First-principles data

rhombohedral Li<sub>8</sub>SF<sub>6</sub> (R-3); GGA-PBEsol; mean atomic volume 11 Å^3/atom
Ag7Zr6F31 (R-3), +0.5% uniaxial strain along [11-20]; HSE; c 9.891 angstrom; density 5.568 g/cm³; mean NN distance 2.172 angstrom; d<sub>min</sub>(Ag–first shell) 2.474 angstrom; maximum distance from Ag to its first-shell neighbors 3.188 angstrom; mean lateral strain ε<sub>lat</sub> -0.186 %; vs experiment: unstrained Ag7Zr6F31 (R-3): a = 14.009, c = 9.79 Å (diffraction)
orthorhombic Si<sub>3</sub>GeC<sub>2</sub> (Cmc2<sub>1</sub>), uniaxial strain ∥ [100]: +1%; SCAN+rVV10; m<sub>e</sub>* 0.31 m₀
rhombohedral Pt<sub>3</sub>Au<sub>2</sub>Ga<sub>2</sub> (R-3m); PET-OMat-S (machine-learned potential); G<sub>VRH</sub> 22.22 GPa; Young's modulus (Voigt–Reuss–Hill average) 63.37 GPa; VRH Poisson's ratio 0.426; isotropic aggregate V<sub>P</sub> 3.331 km s⁻¹; polycrystalline transverse sound velocity 1.194 km s⁻¹; Debye temperature (elastic) 157.0 K
Hf4TeSe3 (Cc), Cc order with 38% unlike pairs; r²SCAN; ΔE<sub>f</sub> -1.1 eV/atom
rhombohedral In<sub>3</sub>GaP<sub>4</sub> (R-3m), at a pressure of 6 GPa; r²SCAN; length of lattice vector a 3.744 angstrom; c 36.76 angstrom; density 6.008 g/cm³; mean NN distance 2.629 angstrom
Au3Cu4In2 (C2/m); r²SCAN; calculated energy band gap 0.0 eV
trigonal Cs<sub>2</sub>LiCrH<sub>6</sub> (P-3m1), spins antiparallel between neighbouring (10-10) planes; vdW-DF2; total magnetic moment per atom 0.0 Bohr magnetons per atom